| compound | space group | system | theory | bulk modulus [GPa] | experimental value |
|---|---|---|---|---|---|
| Bi2Ge3O9 | P63/m | - | r2SCAN0 | 49 | - |
| LaRu4Sb12 | Im-3 | - | PBEsol, Reuss's bound at 300 K, on the crystal relaxed again in that | 102 | bulk modulus = 98 GPa (filled skutterudite) |
| chromium(III) oxide chloride | Pmmn | - | HSE06+D3, Reuss's bound, as under hydrostatic pressure | 30 | bulk modulus = 29 GPa (orthorhombic FeOCl-type layered ambient phase, single crystal, single-crystal x-ray diffraction in diamond anvil cell) |
| monticellite (CaMgSiO4) | Pnma | - | HSEsol | 114 | bulk modulus = 113 GPa (monticellite, single crystal, pressure derivative assumed 4, static compression XRD) |
| lutecium | P6_3/mmc | - | OFR2 | 50 | bulk modulus = 47.6 GPa (CRC handbook value) |
| SmAlO3 | Pnma | - | r2SCANh | 204 | bulk modulus = 198 GPa (perovskite, isotropic aggregate) |
| wurtzite BeO | P63mc | - | PBE0 | 228 | bulk modulus = 220.1 GPa (wurtzite) |
| Bi2Ga4O9 | Pbam | - | optB88-vdW | 93 | bulk modulus = 102 GPa (synchrotron powder XRD in diamond anvil cell) |
| α-lithium iridate | - | - | revPBE | 111 | bulk modulus = 106 GPa (single crystal, synchrotron single-crystal XRD to 3.8 GPa) |
| Mg10Si3O14(OH)4 | Pnn2 | - | PET-OMAD, Reuss's bound at 300 K, on a structure that the potential relaxed and DFT didn't | 135 | Mg10Si3O14(OH)4 (superhydrous phase B, Pnnm): bulk modulus = 142.6 GPa (300 K, pressure derivative 5.8, quartz pressure standard, diamond anvil cell compression) |
| CaCu5-type lanthanum pentanickel | P6/mmm | - | rev-vdW-DF2 | 144 | bulk modulus = 126.8 GPa (single crystal) |
| scheelite-type PbWO4 | I41/a | on the r2SCAN structure | RPA | 74 | bulk modulus = 66 GPa (powder, equation of state fitted to measured pressure-volume data) |
| cubic Y2O3 | Ia-3 | - | r2SCAN0 | 156 | bulk modulus = 147 GPa (C-type cubic bixbyite, powder, high-pressure XRD) |
| Ca2N | R-3m | - | LAK | 37 | bulk modulus = 45 GPa (synchrotron powder XRD in a diamond-anvil cell at room temperature) |
| cobalt triantimonide skutterudite | - | - | HSE06 | 94 | bulk modulus = 84 GPa (skutterudite) |
| khatyrkite (copper dialuminide) | - | - | r2SCAN0 | 115 | bulk modulus = 117 GPa (powder, equation of state fit) |
| huntite-type yttrium aluminum borate | - | - | BEEF-vdW | 184 | - |
| potassium iodide | Fm-3m | - | BEEF-vdW | 11 | bulk modulus = 12.2 GPa |
| Th3P4-type La3S4 | - | - | r2SCAN | 79 | bulk modulus = 74 GPa |
| rock-salt europium(II) telluride | - | - | vdW-DF3-opt2 | 38 | bulk modulus = 40 GPa |
| Th3P4-type trihafnium tetranitride | - | - | PET-MAD, Reuss's bound at 300 K, on a structure that the potential relaxed and DFT didn't | 213 | bulk modulus = 250 GPa (cubic Th3P4 type, approximate, preliminary, pressure derivative fixed at 4) |
| half-Heusler ZrCoSb | - | - | rVV10 | 130 | bulk modulus = 135 GPa |
| face-centered cubic nickel | - | - | vdW-DF3-opt2 | 211 | bulk modulus = 177.3 GPa (293 K, unmagnetised, soft) |
| gillespite I (BaFeSi4O10) | - | - | HSEsol, Reuss's bound, as under hydrostatic pressure | 86 | bulk modulus = 62 GPa (gillespite I (tetragonal), single crystal, isothermal, static compression) |